ThSi [P6₃/mmc, No. 194], ε_[0001] = +3%, uniaxial by PET-OMat-S (machine-learned potential) (remark: without LO-TO splitting) => highest optical phonon frequency at Γ 258 cm^-1
In3GaSe3S [P3m1] by PET-OMAD-S+D3(BJ) (machine-learned potential) (remark: without LO-TO splitting) => highest optical phonon frequency at Γ 285 cm^-1
Zr4V4W3Re [C2/m] by PET-OMat-S (machine-learned potential) (remark: without LO-TO splitting) => highest optical phonon frequency at Γ 316 cm^-1
RuNi2AgAl4 [P4/mmm] by PET-OMat-S (machine-learned potential) (remark: without LO-TO splitting) => highest optical phonon frequency at Γ 339 cm^-1
Na₂WO₄ [Cmcm, No. 63] by DFT-PBE (remark: doubtful; without LO-TO splitting) => highest optical phonon frequency at Γ 918 cm^-1; vs experiment: Na2WO4 (cubic spinel, Fd-3m): highest zone-centre phonon 925 cm⁻¹ (powder, 300 K, Raman spectroscopy)
CdHgZn₂S₄ [P3m1, No. 156], (0001)-plane biaxial strain: +2.4% by Stillinger-Weber (force field) (remark: without LO-TO splitting) => highest optical phonon frequency at Γ 444 cm^-1
AgTe [F4̄3m, No. 216], using the AgSe cell parameters by PBE+D3(BJ) (remark: without LO-TO splitting) => highest optical phonon frequency at Γ 217 cm^-1
Li₂MnCoP₂ [P4̄m2, No. 115], (001)-plane biaxial strain: -0.5% by DFT-PBE (remark: without LO-TO splitting) => highest optical phonon frequency at Γ 415 cm^-1